Simulation summary

We ran LDA on cubic Na₄IF₃ (Pm3̄m, no. 221) and found that its compression modulus is 33 GPa.
When α-beryllium sulfate is calculated with HSE03, the calculated minimum direct energy gap is 8.895 eV.
We ran WC on AlB2-type yttrium diboride and found that its electronic density of states near the Fermi level (within about 0.4 eV) is 0.339 states/eV per atom.
We ran mBJ on tetragonal InBN₂ (P4̄m2, no. 115) and found that its hole conductivity effective mass (directional harmonic mean) is 0.492 mₑ.
We ran rev-vdW-DF2 on epsilon-titanium hydride (I4/mmm, no. 139) and found that its formation enthalpy is -0.53 eV atom⁻¹. In the lab, it shows a formation enthalpy of -144.3 kJ/mol, or -0.4985 eV/atom (298.15 K).
When gallium arsenide is calculated with PBE (remark: doubtful: the gap is so narrow that the bands may be crossed or inverted), the calculated band gap is 0.14 eV. As measured, it has a band gap of 1.43 eV (zincblende).
We ran PBEsol on trigonal CaAl₂Ge₂ (P3̄m1, no. 164) (remark: doubtful) and found that its e-ph resistivity at 300 K (I ∥ ab) is 44.57 uOhm cm, its c-axis resistivity due to electron-phonon scattering at 300 K is 89.01 uOhm cm, its λep is 0.195 and its electron MFP at 300 K is 14.55 nm.
We ran PBE on hexagonal tantalum diboride and found that its electronic density of states near the Fermi level (within about 0.2 eV) is 0.344 states/eV per atom, its mean Fermi velocity ⟨vF⟩ is 8.585 10⁵ m/s, its VRH shear modulus G is 203.9 GPa, its E_Hill is 500.0 GPa, its C11 is 600.3 GPa and its C12 is 144.8 GPa. In experiments on it, the shear modulus is 228 GPa (powder) and the Young's modulus is 551 GPa (powder).
We ran PBEsol on AlB2-type hafnium diboride (P = 7.5 GPa) and found that its intrinsic resistivity at 300 K is 4.2 uOhm cm. Measurements on HfB2 (hexagonal, P6/mmm) at ambient pressure find a resistivity of 9 μΩ cm.
We ran HSE06@PBE on cubic K₂Pt (Fm3̄m, no. 225) and found that its calculated minimum direct energy gap is 2.614 eV.
When tetragonal LiAlGeO₄ (I4̄, no. 82) is calculated with PET-MAD-S 1.6 (machine-learned potential), the cell volume per atom is 12.1 Å³ per atom. In the lab, LiAlGeO4 (R-3) shows a volume of 11.98 Å³/atom (diffraction).
We ran r2SCAN on hexagonal rhodium monotelluride (P6₃/mmc, no. 194) and found that its cell volume per atom is 20.0 Å³ per atom. Measurements on it find a volume of 19.51 Å³/atom (diffraction).
We ran WC on rock-salt calcium selenide and found that its calculated minimum direct energy gap is 2.857 eV. In the lab, it shows a smallest direct gap of 4.9 eV (NaCl type, single crystal, 2 K, direct gap at X point).
We ran GFN1-xTB (tight binding) on white tin (tin) (P = 3 GPa) (remark: without LO-TO splitting) and found that its highest optical phonon frequency at Γ is 218 cm⁻¹. In the lab, Sn (β-Sn, I41/amd) shows a highest zone-centre phonon of 126.6 cm⁻¹ (Γ5 mode, zero-pressure value of fit to pressure data, Raman spectroscopy).
We ran PBEsol on tetragonal GeSiC₂ (P4̄m2, no. 115) (biaxially strained by -1% in the (100) plane) and found that its calculated minimum direct energy gap is 1.664 eV.
We ran WC on A15 V₃Sn (Pm3̄n, no. 223) and found that its electronic density of states near the Fermi level (within about 0.2 eV) is 1.464 states/eV per atom.
We ran PBEsol on tetragonal In₂AlNAs₂ (I4̄m2, no. 119) and found that its compression modulus is 79 GPa.
We ran PBEsol on cubic Mg₄AgAu₃Sb₄ (P4̄3m, no. 215) and found that its polycrystalline longitudinal sound velocity is 3.706 km/s, its transverse wave speed cT in a polycrystalline solid is 1.763 km/s and its Debye temperature (elastic) is 209.3 K.
When tetragonal MoSiAs (P4/nmm, no. 129) is calculated with PET-MAD-S 1.6 (machine-learned potential), the compression modulus is 161 GPa.
We ran LDA on rock-salt sodium iodide (P = 1 GPa) and found that its hole conductivity effective mass (directional harmonic mean) is 0.673 mₑ.
When B2 IrAl is calculated with PBEsol, the polycrystalline longitudinal sound velocity is 5.278 km/s, the transverse wave speed cT in a polycrystalline solid is 2.692 km/s and the Debye temperature (elastic) is 378.5 K.
We ran PET-OMAD-S (machine-learned potential) on orthorhombic W₂RuPt (Pmm2, no. 25) and found that its compression modulus is 304 GPa.
When trigonal MgZnSe₂ (P3m1, no. 156) (biaxially strained by +2% in the (0001) plane) is calculated with MS2, the electron effective mass is 0.15 mₑ.
When TiAs (P63/mmc) (on the lattice of TiS) is calculated with r2SCAN, the electronic density of states near the Fermi level (within about 0.2 eV) is 0.974 states/eV per atom and the mean Fermi velocity ⟨vF⟩ is 3.202 10⁵ m/s.